Computed values

Formula & Symmetry & Case & expt. & Theory & Result \\
\hline
zinc blende GaP & F-43m, no. 216 & +1.6% biaxial strain parallel to (001) & unstrained GaP (F-43m): volume = 20.24 Å³/atom (diffraction) & GFN1-xTB (tight binding) & cell volume per atom 23 Å^3/atom \\
antifluorite K2Se & - & - & volume = 37.69 Å³/atom (diffraction) & r²SCAN & cell volume per atom 38 Å^3/atom \\
smithsonite (ZnCO3) & - & - & - & GGA-PBE & orientationally averaged effective hole mass (harmonic average) 1.752 m0 \\
GaBP2 & P3m1, no. 156 & +3% biaxial strain parallel to (0001) & - & GGA-PBE & strain energy per atom 20.96 meV/atom; average in-plane normal stress (+ tensile, − compressive) 6.497 GPa \\